Simulation summary

Q: What does PBEsol give for MoW₂Si₆ in C222 ((001) plane strained biaxially by -0.5%) (remark: without LO-TO splitting)?
A: The highest Γ-point phonon frequency is 422 cm^-1.

Task: estimate the PBE+D3(BJ) result for ordered MoS₀.₅SeTe₀.₅ in P3m1 ((0001) plane strained biaxially by +1%) (remark: without LO-TO splitting).
Answer: highest Γ-point phonon frequency 413 cm^-1

Task: estimate the SevenNet-0 (machine-learned potential) result for ordered Si₀.₅Ge₀.₅ in Imm2 (remark: without LO-TO splitting).
Answer: highest Γ-point phonon frequency 387 cm^-1
Experiment gives Si0.5Ge0.5 (diamond-type random alloy, Fd-3m) a highest zone-centre phonon of 490 cm⁻¹ (film, 300 K, Raman scattering).

Task: estimate the PET-OMat-S (machine-learned potential) result for Sc3AlN4 in P4/mmm (remark: without LO-TO splitting).
Answer: highest Γ-point phonon frequency 742 cm^-1

Q: What does PET-OMat-S (machine-learned potential) give for ZrSiC₂ in R3m ((0001) plane strained biaxially by +3%) (remark: without LO-TO splitting)?
A: The highest Γ-point phonon frequency is 728 cm^-1.

Task: estimate the PET-MAD-S 1.6 (machine-learned potential) result for MoHf₃C₄ in R3̄m (remark: without LO-TO splitting).
Answer: highest Γ-point phonon frequency 681 cm^-1

Task: estimate the PET-OMat-S (machine-learned potential) result for FeSi in P2₁3 (in the RuSi lattice) (remark: without LO-TO splitting).
Answer: highest Γ-point phonon frequency 352 cm^-1
When unstrained FeSi (cubic, P213) is measured, the highest zone-centre phonon is 466 cm⁻¹ (single crystal, 20 K, infrared reflectivity with Kramers-Kronig analysis).

Task: estimate the PBEsol result for CSi₂N₄ in P2₁/m (+2% uniaxial deformation along [010]) (remark: without LO-TO splitting).
Answer: highest Γ-point phonon frequency 1198 cm^-1

Q: What does PBE give for ordered PbZr₀.₅Ti₀.₅O₃ in Amm2 (remark: without LO-TO splitting)?
A: The highest Γ-point phonon frequency is 778 cm^-1.

Q: What does PBEsol give for TiCo in Pm3̄m (in the CoAl lattice) (remark: without LO-TO splitting)?
A: The highest Γ-point phonon frequency is 284 cm^-1.

Q: What does PBEsol give for alpha-HGaO₂ in Pnma (remark: without LO-TO splitting)?
A: The highest Γ-point phonon frequency is 2495 cm^-1.

Task: estimate the rev-vdW-DF2 result for InLiO₂ in P4/mmm (remark: without LO-TO splitting).
Answer: highest Γ-point phonon frequency 654 cm^-1

Task: estimate the PBEsol result for ReO3-type WO₃ (+1.2% uniaxial deformation along [111]) (remark: without LO-TO splitting).
Answer: highest Γ-point phonon frequency 592 cm^-1

Task: estimate the RPBE result for wurtzite GaAs in P6₃mc ((0001) in-plane biaxial strain of +1.5%, no out-of-plane cell relaxation) (remark: without LO-TO splitting).
Answer: highest Γ-point phonon frequency 235 cm^-1
Measurements on GaAs (P63mc) find a highest zone-centre phonon of 267 cm⁻¹ (nanostructure, Raman scattering at room temperature).

Q: What does PET-OMat-S (machine-learned potential) give for AlSc₂Y₃N₆ in P2/m (remark: without LO-TO splitting)?
A: The highest Γ-point phonon frequency is 640 cm^-1.

Task: estimate the MACE-MPA-0 (machine-learned potential) result for Nb₂HfBa₃O₉ in P4/mmm (remark: without LO-TO splitting).
Answer: highest Γ-point phonon frequency 646 cm^-1

Task: estimate the r²SCAN result for TiC in Fm3̄m (in the VC lattice) (remark: without LO-TO splitting).
Answer: highest Γ-point phonon frequency 640 cm^-1

Task: estimate the PET-MAD-S 1.6 (machine-learned potential) result for Cu₂NF in P4̄m2 (remark: without LO-TO splitting).
Answer: highest Γ-point phonon frequency 664 cm^-1

Task: estimate the LDA result for TiNb in Cmmm (remark: without LO-TO splitting).
Answer: highest Γ-point phonon frequency 171 cm^-1

Task: estimate the PBEsol result for BaSrZrSnO6 in P42/m (remark: without LO-TO splitting).
Answer: highest Γ-point phonon frequency 772 cm^-1

Q: What does SevenNet-0 (machine-learned potential) give for Zr₃GeO₈ in Pmm2 (remark: without LO-TO splitting)?
A: The highest Γ-point phonon frequency is 796 cm^-1.

Q: What does PBE give for a freestanding sheet of HfSTe (biaxial in-plane strain ε = +0.75%) (remark: without LO-TO splitting)?
A: The highest Γ-point phonon frequency is 293 cm^-1.

Task: estimate the PET-MAD-S 1.6 (machine-learned potential) result for Nb₄CN₃ in P3̄m1 (remark: without LO-TO splitting).
Answer: highest Γ-point phonon frequency 705 cm^-1

Task: estimate the EAM (force field) result for B2 CuTi in Pm3̄m (remark: without LO-TO splitting).
Answer: highest Γ-point phonon frequency 253 cm^-1

Q: What does SevenNet-l3i5 (machine-learned potential) give for Ti₂PbCaO₆ in Pmm2 (remark: doubtful: it relaxed to a cell whose proportions differ from the given one's by over 8%; without LO-TO splitting)?
A: The highest Γ-point phonon frequency is 754 cm^-1.

Q: What does LDA give for MgSrGe in F4̄3m (remark: without LO-TO splitting)?
A: The highest Γ-point phonon frequency is 203 cm^-1.

Task: estimate the PBEsol result for SnHfSr₂O₆ in Fm3̄m (remark: without LO-TO splitting).
Answer: highest Γ-point phonon frequency 838 cm^-1

Task: estimate the SevenNet-0 (machine-learned potential) result for SnNbSr₂O₆ in P4/mmm (remark: without LO-TO splitting).
Answer: highest Γ-point phonon frequency 617 cm^-1

Q: What does CHGNet 0.3.0 (machine-learned potential) give for rock-salt NaCl (in the AgCl lattice) (remark: without LO-TO splitting)?
A: The highest Γ-point phonon frequency is 130 cm^-1.
As measured, NaCl (Fm-3m) has a highest zone-centre phonon of 164 cm⁻¹ (film, far-infrared transmission).

Q: What does MACE-MPA-0 (machine-learned potential) give for ordered GeHf₀.₅Ti₀.₅O₃ in I4mm (remark: without LO-TO splitting)?
A: The highest Γ-point phonon frequency is 826 cm^-1.

Task: estimate the PET-OMAD-S (machine-learned potential) result for HfZr in P-6m2 (-4.5% biaxial strain in the (0001) plane, other dimensions held) (remark: without LO-TO splitting).
Answer: highest Γ-point phonon frequency 152 cm^-1

Q: What does revPBE+D3(BJ) give for AlAgSSe in R3m ((0001) plane strained biaxially by +3%) (remark: without LO-TO splitting)?
A: The highest Γ-point phonon frequency is 523 cm^-1.